Simulation summary

fluorite-type In$_2$Pt by PBE → incompressibility 88 GPa
Nb$_3$Ta$_2$TiN$_6$ (Cm, No. 8) by PET-MAD-S 1.6 (machine-learned potential) → incompressibility 263 GPa
4H-SiC (P63mc), started as P63mc by PET-OMat-S (machine-learned potential) → incompressibility 213 GPa [experimental value: bulk modulus 220 GPa (4H, 300 K)]
NiPtCu6 (Fm-3m) by r2SCAN → incompressibility 184 GPa
wurtzite InN (P63mc) by GFN1-xTB (tight binding) → incompressibility 77 GPa [experimental value: bulk modulus 139 GPa (wurtzite, X-ray)]
K$_4$PBr (R-3m, No. 166) by PET-OMAD-S (machine-learned potential) → incompressibility 10 GPa
PbCdCs$_2$F$_6$ (Fm-3m, No. 225) by LDA → incompressibility 68 GPa
SnCu$_3$ (P6$_3$/mmc, No. 194) by MACE-MPA-0 (machine-learned potential) → incompressibility 105 GPa [experimental value: SnCu3 (Pmmn): bulk modulus 113.8 GPa (ultrasonic pulse-echo)]
alpha-mercuric sulfide by r2SCAN+rVV10 → incompressibility 25 GPa [experimental value: bulk modulus 19.4 GPa (α (cinnabar), 298 K)]
Cs2ReCl6 (Fm-3m) by MACE-MPA-0 (machine-learned potential) → incompressibility 9 GPa
NiCs$_2$O$_2$ (I4/mmm, No. 139) by MACE-MPA-0 (machine-learned potential) → incompressibility 24 GPa
MoTa$_4$C$_5$ (R-3m, No. 166) by PET-OMat-S (machine-learned potential) → incompressibility 318 GPa
diamond-cubic Ge (Fd-3m) by PBE → incompressibility 57 GPa [experimental value: bulk modulus 75 GPa (diamond, single crystal, adiabatic)]
Al2PAs (R3m) by GFN1-xTB (tight binding) → incompressibility 68 GPa
WTa$_2$N$_3$ (P-6, No. 174) by PET-OMAD-S (machine-learned potential) → incompressibility 320 GPa
ordered ZnS$_{0.5}$Se$_{0.5}$ (P-4m2, No. 115) by Stillinger-Weber (force field) → incompressibility 84 GPa
ordered Cd$_{0.2}$Hg$_{0.8}$Te (I-4m2, No. 119) by Stillinger-Weber (force field) → incompressibility 42 GPa
K$_5$PS$_4$Cl$_2$ (Amm2, No. 38) by PBE → incompressibility 13 GPa
VZrF$_6$ (I4/mmm, No. 139) by PBEsol → incompressibility 88 GPa
ordered Hf$_{0.2}$Zr$_{0.8}$O$_2$ (I4/m, No. 87) by SevenNet-l3i5 (machine-learned potential) → incompressibility 235 GPa
Mg2SeS (P-4m2) by r2SCAN+rVV10 → incompressibility 57 GPa
Sn3Si7 (R3m) by PET-OMAD-S (machine-learned potential) → incompressibility 67 GPa
rock-salt sodium fluoride by PBE+D4 → incompressibility 48 GPa [experimental value: bulk modulus 48 GPa (rocksalt, adiabatic)]
Al$_5$In$_2$P$_2$As$_5$ (R3m, No. 160) by PET-MAD-S 1.6 (machine-learned potential) → incompressibility 67 GPa
NbV$_2$CN$_2$ (Pm, No. 6) by MACE-MPA-0 (machine-learned potential) → incompressibility 270 GPa
zinc-blende cadmium selenide (F-43m, No. 216) by LDA → incompressibility 59 GPa [experimental value: CdSe (P63mc): bulk modulus 55 GPa]
Co$_5$Ru$_2$Ge$_2$Si$_2$ (P3m1, No. 156) by MACE-MPA-0 (machine-learned potential) → incompressibility 186 GPa
TiSi$_3$Ge$_4$ (P-43m, No. 215) by LDA → incompressibility 77 GPa
Ti$_2$PbSrO$_6$ (P4/mmm, No. 123), constrained to the SrCaTi$_2$O$_6$ lattice by PBEsol → incompressibility 215 GPa
ZnBe$_3$O$_3$Se (Pm, No. 6) by AM05 (remark: doubtful) → incompressibility 109 GPa
Ni$_3$Nb (Pm-3m, No. 221) by MACE-MPA-0 (machine-learned potential) → incompressibility 199 GPa
V$_4$HfN$_5$ (Immm, No. 71) by GFN1-xTB (tight binding) → incompressibility 182 GPa